Computed values

Within r²SCAN, monoclinic K$_5$SiN$_3$ (space group P2$_1$/m, monoclinic) is found to have a formation energy from the elements of -0.41 eV atom⁻¹.
Within r2SCAN+U, the (10-17) face of hematite (iron(III) oxide) is found to have a specific surface energy of 1.51 J/m^2. As measured, Fe2O3 (R-3c) has a mean surface energy of 1.35 J/m² (300 K).
Within r²SCAN, monoclinic Cu$_5$In$_3$ intermetallic (space group Pm, monoclinic) is found to have a magnetic moment of 0.00 μB/atom.
monoclinic AlInSe$_2$S (space group Cc, monoclinic) was studied in r²SCAN, where its formation energy from the elements equals -0.90 eV atom⁻¹.
Within r²SCAN, monoclinic Zn$_2$Fe$_2$Ba$_2$GeAs$_3$ (space group Pm, monoclinic) is found to have a maximum magnetic moment on an individual atom of 2.93 μB, a saturation magnetization of 0.00 T, an abs(P(E$_F$)) of 0.00 % and a magnetic energy difference ΔE = E$_{other}$ − E$_{FM}$ (lowest-energy other order) of -169 meV per magnetic atom.
The (100) face of orthorhombic sodium molybdenum nitride (Na$_3$MoN$_3$) (space group Cmc2$_1$, orthorhombic) was studied in r²SCAN, where its ionization energy equals 2.57 eV.
Within r2SCAN+rVV10, Bi2Te3-type diindium tritelluride is found to have an atomic volume of 30.9 Å^3/atom. When In2Te3 (F-43m) is measured, the volume is 35.18 Å³/atom (diffraction).
cubic platinum tin antimonide (PtSnSb) (space group P2$_1$3, cubic) (ISPIN = 1) was studied in r2SCAN+rVV10, where its D$_{calc}$ equals 10.52 g/cm3, its cohesive energy (E$_{coh}$) equals 4.55 eV atom⁻¹ and its DOS at the Fermi level equals 0.636 per eV per atom.